Calculated properties

Compound; Space group; System; Method; Calculated band gap [eV]; experiment
Ga5P2As3; R3m; -4.5% biaxial strain in the (0001) plane, other dimensions held; GGA-PBEsol; 0.71; unstrained GaAs0.6P0.4 (alloy, F-43m): band gap = 1.91 eV (300 K)
indium monosulfide (InS); -; freestanding sheet, with the lattice vectors of InSe; GGA-PBEsol; 0.97; -